Compound & Symmetry & System & experiment & Theory & Volume [Å³/atom] \\
\hline
10H-ZnS & - & +1.2% strain applied along the [0001] axis & unstrained ZnS (10-layer polytype, P63mc): volume = 19.76 Å³/atom (diffraction) & Stillinger-Weber (force field) & 19.8 \\
ordered HgSe$_{0.8}$Te$_{0.2}$ & I$\bar{4}$m2 & +0.5% strain applied along the [100] axis & - & MACE-MPA-0 (machine-learned potential) & 32.3 \\
Ti$_{2}$ZrHfSi$_{4}$ & Pm & - & - & PET-OMAD-S (machine-learned potential) & 15.8 \\
Ti$_{2}$LaKO$_{6}$ & P4/mmm & - & - & SevenNet-0 (machine-learned potential) & 12.2 \\
MoNi & P4/mmm & - & - & PBEsol & 12.7 \\
CuAu-ordered GaSb$_{0.5}$As$_{0.5}$ & - & biaxially strained by +1% in the (001) plane & - & RPBE+SOC & 28.0 \\
MnSe & R-3m & - & MnSe (P63mc): volume = 24.70 Å³/atom (diffraction) & PBEsol & 18.6 \\
PtHfSe$_{4}$ & P2/m & biaxially strained by -2.4% in the (100) plane & - & PBE+D3(BJ) & 21.8 \\